Computed values

formula & symmetry & case & method & remark & V/N [A^3/atom] & lab value \\
\hline
sodium lithium fluoride (Na$_{2}$LiF$_{3}$) & P$\bar{3}$m1 & - & RPBE & - & 12.3 & - \\
rhombohedral potassium metaniobate & - & - & SevenNet-l3i5+D3(BJ) (machine-learned potential) & - & 13.4 & KNbO3 (P4mm): volume 12.98 Å³/atom (diffraction) \\
lanthanum iron aluminum oxide (La$_{2}$FeAlO$_{6}$) & R$\bar{3}$ & - & DFT-PBE & not the ground state & 11.8 & - \\
tungsten molybdenum nitride (W$_{5}$Mo$_{2}$N$_{7}$) & P$\bar{6}$m2 & -1% uniaxial strain along [0001] & PET-OMat-S (machine-learned potential) & - & 10.3 & - \\
FeB-type titanium monosilicide & Pnma & +3% uniaxial strain along [001] & PET-OMat-S (machine-learned potential) & - & 15.2 & - \\
ordered In$_{0.4}$Ga$_{0.2}$Al$_{0.4}$P & R3m & - & DFT-PBEsol & - & 22.3 & - \\
ordered Sn$_{0.5}$Ge$_{0.5}$Te & R3m & - & MACE-MPA-0 (machine-learned potential) & - & 30.9 & - \\
TiW & Pm-3m & +1% biaxial strain in the (001) plane & PET-OMAD-S (machine-learned potential) & - & 15.6 & - \\
Sc$_{2}$S$_{2}$Se & I$\bar{4}$m2 & at 3 GPa & DFT (LDA) & - & 22.0 & - \\
MgCdS2 & P3m1 & - & PET-OMAD-S (machine-learned potential) & - & 23.6 & - \\
ordered Al$_{0.625}$In$_{0.375}$P$_{0.25}$As$_{0.25}$Sb$_{0.5}$ & Cm & +1.6% biaxial strain in the (010) plane & DFT-PBEsol & - & 27.6 & - \\
HfGeSi$_{4}$N$_{8}$ & R3m & -2% biaxial strain in the (10-10) plane & PET-OMAD-S (machine-learned potential) & - & 9.2 & - \\
ordered In$_{0.6}$Ga$_{0.2}$Al$_{0.2}$Sb & Cm & -3% biaxial strain in the (100) plane & PET-OMat-S+D3(BJ) (machine-learned potential) & - & 31.3 & - \\
scandium nickel telluride (Sc$_{6}$NiTe$_{2}$) & P$\bar{6}$2m & -0.8% uniaxial strain along [11-20] & DFT (LDA) & - & 20.2 & - \\
lead tin selenide (PbSn$_{4}$Se$_{5}$) & I4/mmm & - & LAK & - & 30.5 & - \\
Cd$_{6}$S$_{3}$Se$_{2}$Te & P3m1 & - & DFT-PBE & - & 29.0 & - \\
MgCdSn2O6 & R3 & at 6 GPa & MACE-MPA-0 (machine-learned potential) & - & 12.0 & - \\
lithium metaniobate & C2/m & - & SevenNet-0 (machine-learned potential) & - & 12.6 & LiNbO3 (R3c): volume 10.61 Å³/atom (293 K, diffraction) \\
ordered Sc$_{0.4}$Ga$_{0.4}$Al$_{0.2}$N & R3m & - & DFT-PBEsol & - & 9.9 & - \\
ScPbPCl2 & P-6m2 & - & rVV10 & - & 34.2 & - \\
intermetallic Ag$_{3}$Sn & Fm$\bar{3}$m & - & DFT-PBEsol & - & 18.3 & Ag3Sn (Pmmn): volume 18.49 Å³/atom (diffraction) \\
rock-salt germanium(II) sulfide & - & at 15 GPa & SCAN & - & 16.7 & GeS (Pnma) at ambient pressure: volume 20.48 Å³/atom (diffraction) \\
Ca2FeH6 & Fm-3m & - & DFT-PBE & - & 9.6 & - \\
hafnium tin selenide (HfSnSe$_{4}$) & Cmmm & - & DFT-PBE & - & 27.5 & - \\
fergusonite LaNbO4 & C2/c & +1% biaxial strain in the (010) plane & MACE-MPA-0 (machine-learned potential) & - & 14.6 & unstrained LaNbO4 (C2/c): volume 13.95 Å³/atom (diffraction) \\
monoclinic NaOH & P21/m & -1.5% uniaxial strain along [010] & PET-OMAD-S (machine-learned potential) & - & 10.3 & unstrained NaOH (P21/m): volume 10.98 Å³/atom (diffraction) \\
intermetallic NbCo$_{2}$Ni & P4/mmm & - & r²SCAN+rVV10 & - & 11.9 & - \\
hexagonal cadmium(II) sulfide & - & - & DFT (r2SCAN) & - & 25.4 & volume 25.12 Å³/atom (diffraction) \\
magnesium monoxide & F$\bar{4}$3m & - & r²SCAN+D4 & - & 11.8 & MgO (Fm-3m): volume 9.34 Å³/atom (296 K, diffraction) \\
columbium & Im$\bar{3}$m & - & DFT-PBE & - & 18.0 & volume 18.56 Å³/atom (diffraction) \\
Tb$_{2}$Fe$_{3}$Ge$_{2}$Si$_{3}$ & Ibam & - & DFT-PBE & - & 15.5 & - \\
NaLiAg2In4S8 & C2 & - & DFT (r2SCAN) & - & 24.7 & - \\